First-principles data

HSE06 hybrid DFT predicts that ZnRuHf₂ (Fm3̄m) has a density of states within about 0.2 eV of the Fermi energy of 0.316 states/eV per atom, a ⟨vF⟩ of 4.077 10⁵ m/s, an isotropic shear modulus μ (Hill approximation) of 66.12 GPa, a Young's modulus E in the Hill approximation of 174.5 GPa, a c11 of 232.4 GPa and a c12 of 125.8 GPa.
optB86b-vdW predicts that CuAl (P6/mmm) has a density of states within about 0.2 eV of the Fermi energy of 0.291 states/eV per atom.
r2SCAN meta-GGA gives LaSr (P3̄m1) (lattice parameters set to CaLa values) a density of states within about 0.2 eV of the Fermi energy of 1.165 states/eV per atom, a direction-averaged Drude plasma frequency of 2.388 eV, a bare in-plane plasma frequency ωp,ab of 2.358 eV, a bare c-axis plasma frequency ωp,c of 2.447 eV, an orientation-averaged ρλ product of 29.30 10⁻¹⁶ Ω m² and a basal-plane ρλ of 28.80 10⁻¹⁶ Ω m².
r²SCAN+SOC gives ZrTiGe (I4/mmm) (lattice parameters set to TiVGe values) a density of states within about 0.2 eV of the Fermi energy of 0.439 states/eV per atom.
HSE03 predicts that AlAgPd₂ (P4/mmm) has a density of states within about 0.2 eV of the Fermi energy of 0.254 states/eV per atom and a ⟨vF⟩ of 10.21 10⁵ m/s.
optB88-vdW gives HgP2 (I4122) a density of states within about 0.2 eV of the Fermi energy of 0.087 states/eV per atom.
SCAN predicts that L12-ordered Pt₃Cr has a density of states within about 0.2 eV of the Fermi energy of 1.185 states/eV per atom, a ⟨vF⟩ of 3.202 10⁵ m/s, a spin polarization near the Fermi level of 54.59 % and a maximum spin magnetic moment on a single atom of 3.111 μB. As measured, it has an ordered moment of 2.88 μB (for Cr, polarized neutron diffraction).
r²SCAN+D3(BJ) gives 1T-silicon ditelluride a density of states within about 0.2 eV of the Fermi energy of 0.396 states/eV per atom and a ⟨vF⟩ of 5.185 10⁵ m/s.